Calculated properties

Q: What does PBE+D3(BJ) give for Cs1 Ga1 Te2 (C2/c)?
A: The hole mass (harmonic mean over directions) is 0.722 m_e.

Task: estimate the HSE06 result for S4 Sn1 Zr1 (P2/m) (-1% [001] uniaxial strain).
Answer: calculated smallest direct gap 1.355 eV

Task: estimate the optB86b-vdW result for Ga3 O12 Sc3 W1 (R3) (at the lattice parameters of In₃Ga₃WO₁₂).
Answer: hole mass (harmonic mean over directions) 2.683 m_e

Task: estimate the HSE06@PBE result for Ga6 N5 P1 (P31m) (biaxial ε∥ = +0.5%, (0001) plane).
Answer: calculated smallest direct gap 2.416 eV

Q: What does PBEsol give for wurtzite Si₀.₅Ge₀.₅ (-3.6% [0001] uniaxial strain)?
A: The lowest optical phonon at the zone centre (negative if imaginary) is 46.36 cm⁻¹.

Task: estimate the PET-OMat-S (machine-learned potential) result for C1 N4 Nb3 Ta2 (Amm2).
Answer: volume 11.2 Å³/atom

Task: estimate the MACE-MPA-0 (machine-learned potential) result for Pb3 S2 Se3 Sn2 (R3m) (remark: without LO-TO splitting).
Answer: top optical phonon 224 cm-1

Q: What does rev-vdW-DF2 give for NaCl-type lithium hydride?
A: The calculated smallest direct gap is 3.114 eV.

Task: estimate the PBE result for Cd2B2O5 (P-1) (+1.5% biaxial strain in the (010) plane) (remark: doubtful).
Answer: hole mass (harmonic mean over directions) 3.613 m_e

Task: estimate the LDA result for ordered W₀.₂₅Mo₀.₇₅S₁.₅Se₀.₅ (Cm) (at p = 3 GPa).
Answer: hole mass (harmonic mean over directions) 0.646 m_e

Q: What does PBEsol give for Ni2Si (Pnma) (+2% uniaxial strain along [100])?
A: The lattice constant a is 5.004 Å, the lattice constant b is 3.682 Å, the lattice constant c is 6.967 Å, the density is 7.526 g/cm³, the mean distance to the nearest neighbour is 2.295 Å and the shortest distance from Ni to its first shell of neighbours is 2.279 Å.
Measurements on Ni2Si (Pnma) find a = 5.007 Å (powder XRD at room temperature, on the paper's own axes). Measurements on unstrained Ni2Si (orthorhombic, Pnma) find a density of 7.4 g/cm³ (298 K).

Q: What does PBE+rVV10L give for Cd1 Se1 Si1 Te2 (R3m) (biaxially strained by -3.6% in the (0001) plane, cell otherwise fixed) (remark: doubtful: the k-mesh, or the interpolation on it, may be too coarse)?
A: The density of states within about 0.2 eV of the Fermi level is 0.431 states/eV per atom.

Task: estimate the PBEsol result for ordered TlGeCl₁.₅Br₁.₅ (P-4m2) (at p = 1 GPa) (remark: doubtful: the gap is so narrow that the bands may be crossed or inverted).
Answer: calculated band gap 0.03 eV

Task: estimate the r2SCAN result for a sheet of SnPtSe4 (+2% biaxial strain in its plane) (remark: without LO-TO splitting).
Answer: top optical phonon 230 cm-1

Q: What does PW91 give for N2 Sc1 Y1 (C2/m) (uniaxial strain ∥ [100]: +1.6%, transverse dimensions constant) (remark: doubtful: the gap is so narrow that the bands may be crossed or inverted)?
A: The calculated smallest direct gap is 0.693 eV.

Q: What does EAM (force field) give for Cu2AuAg (Pmm2) (+0.5% biaxial strain in the (001) plane)?
A: The volume is 14.8 Å³/atom.